CaMg3SiN4 (space group I41/a) / r2SCAN, from the elastic constants / longitudinal elastic wave velocity of the polycrystalline aggregate 8.76 km/s / polycrystalline shear wave velocity vs 5.04 km/s / θD from the elastic constants Cij 725 K
CdBe4Te5 (space group I-4m2) / r2SCAN, from the elastic constants / longitudinal elastic wave velocity of the polycrystalline aggregate 4.32 km/s / polycrystalline shear wave velocity vs 2.49 km/s / θD from the elastic constants Cij 280 K
β′-molybdenum trioxide / r2SCAN+U, from the elastic constants / longitudinal elastic wave velocity of the polycrystalline aggregate 4.50 km/s / polycrystalline shear wave velocity vs 3.05 km/s / θD from the elastic constants Cij 412 K [measured: MoO3 (Pnma): Debye temperature = 340 K (calorimetric, specific heat)]
CuSbS2 (copper antimony disulfide) (space group Pnma) / r2SCAN+D3, from the elastic constants / longitudinal elastic wave velocity of the polycrystalline aggregate 4.38 km/s / polycrystalline shear wave velocity vs 2.48 km/s / θD from the elastic constants Cij 299 K [measured: longitudinal speed of sound = 3.13 km/s (single crystal, ultrasound)]
Mg3NiO4 (space group Pm-3m) / r2SCAN+U, from the elastic constants / longitudinal elastic wave velocity of the polycrystalline aggregate 8.89 km/s / polycrystalline shear wave velocity vs 5.42 km/s / θD from the elastic constants Cij 848 K
Ca2ZnTe2S (space group Cmc21) / r2SCAN, from the elastic constants / longitudinal elastic wave velocity of the polycrystalline aggregate 4.05 km/s / polycrystalline shear wave velocity vs 2.39 km/s / θD from the elastic constants Cij 255 K
K2GeSe3 (space group P-1) / r2SCAN, from the elastic constants / longitudinal elastic wave velocity of the polycrystalline aggregate 2.76 km/s / polycrystalline shear wave velocity vs 1.51 km/s / θD from the elastic constants Cij 155 K
GdVO4 (space group I41/amd) / r2SCAN, from the elastic constants / longitudinal elastic wave velocity of the polycrystalline aggregate 6.03 km/s / polycrystalline shear wave velocity vs 2.98 km/s / θD from the elastic constants Cij 401 K
ZrTiInN (space group P-3m1) / r2SCAN, from the elastic constants / longitudinal elastic wave velocity of the polycrystalline aggregate 6.21 km/s / polycrystalline shear wave velocity vs 3.67 km/s / θD from the elastic constants Cij 481 K
chalcopyrite magnesium silicon arsenide / r2SCAN, from the elastic constants / longitudinal elastic wave velocity of the polycrystalline aggregate 5.50 km/s / polycrystalline shear wave velocity vs 3.00 km/s / θD from the elastic constants Cij 345 K
CuGa2AsTe2 (space group I-4m2) / r2SCAN+rVV10, from the elastic constants / longitudinal elastic wave velocity of the polycrystalline aggregate 4.28 km/s / polycrystalline shear wave velocity vs 2.37 km/s / θD from the elastic constants Cij 266 K
cubic zinc sulfide / r2SCAN, from the elastic constants / longitudinal elastic wave velocity of the polycrystalline aggregate 5.55 km/s / polycrystalline shear wave velocity vs 2.96 km/s / θD from the elastic constants Cij 361 K [measured: longitudinal speed of sound = 5.31 km/s (sphalerite, mean value for mineral), transverse speed of sound = 2.56 km/s (sphalerite), Debye temperature = 315 K (zincblende)]
Th(TeO3)2 (space group P21/c) / r2SCAN, from the elastic constants / longitudinal elastic wave velocity of the polycrystalline aggregate 3.49 km/s / polycrystalline shear wave velocity vs 2.00 km/s / θD from the elastic constants Cij 256 K
Li2ZnGeO4 (space group Pc) / r2SCAN, from the elastic constants / longitudinal elastic wave velocity of the polycrystalline aggregate 6.03 km/s / polycrystalline shear wave velocity vs 3.30 km/s / θD from the elastic constants Cij 496 K
BaH(OH) (space group P4/nmm) / r2SCAN, from the elastic constants / longitudinal elastic wave velocity of the polycrystalline aggregate 4.15 km/s / polycrystalline shear wave velocity vs 2.31 km/s / θD from the elastic constants Cij 313 K
Lu2Hf2O7 (space group C2/m) / r2SCAN, from the elastic constants / longitudinal elastic wave velocity of the polycrystalline aggregate 4.47 km/s / polycrystalline shear wave velocity vs 1.93 km/s / θD from the elastic constants Cij 241 K
ScAlCO (space group P63mc) / r2SCAN, from the elastic constants / longitudinal elastic wave velocity of the polycrystalline aggregate 9.97 km/s / polycrystalline shear wave velocity vs 5.98 km/s / θD from the elastic constants Cij 870 K
LaMg2P2 (space group P-3m1) / r2SCAN, from the elastic constants / longitudinal elastic wave velocity of the polycrystalline aggregate 6.12 km/s / polycrystalline shear wave velocity vs 3.63 km/s / θD from the elastic constants Cij 423 K
Al3O3(PO4) (space group R3m) / r2SCAN, from the elastic constants / longitudinal elastic wave velocity of the polycrystalline aggregate 9.73 km/s / polycrystalline shear wave velocity vs 5.36 km/s / θD from the elastic constants Cij 821 K
Ca2Ga4Si5O18 (space group Cccm) / r2SCAN, from the elastic constants / longitudinal elastic wave velocity of the polycrystalline aggregate 7.61 km/s / polycrystalline shear wave velocity vs 3.78 km/s / θD from the elastic constants Cij 508 K
In4Se3 (tetraindium triselenide) (space group Pnnm) / r2SCAN, from the elastic constants / longitudinal elastic wave velocity of the polycrystalline aggregate 2.93 km/s / polycrystalline shear wave velocity vs 1.68 km/s / θD from the elastic constants Cij 180 K [measured: longitudinal speed of sound = 3.15 km/s (polycrystal, ultrasonic measurement), transverse speed of sound = 1.81 km/s (polycrystal, ultrasonic measurement), Debye temperature = 198 K (from elastic constants, ultrasonic pulse-echo)]
zinc-blende boron phosphide (space group F-43m) / r2SCAN, from the elastic constants / longitudinal elastic wave velocity of the polycrystalline aggregate 11.62 km/s / polycrystalline shear wave velocity vs 7.65 km/s / θD from the elastic constants Cij 1096 K [measured: Debye temperature = 950 K (calorimetric, T→0 limit from published cryogenic heat capacities)]
Ca4ZrO6 (space group R-3c) / r2SCAN, from the elastic constants / longitudinal elastic wave velocity of the polycrystalline aggregate 6.35 km/s / polycrystalline shear wave velocity vs 3.38 km/s / θD from the elastic constants Cij 452 K
MnGa2O4 (space group Fd-3m) / r2SCAN+U, from the elastic constants / longitudinal elastic wave velocity of the polycrystalline aggregate 7.00 km/s / polycrystalline shear wave velocity vs 3.50 km/s / θD from the elastic constants Cij 524 K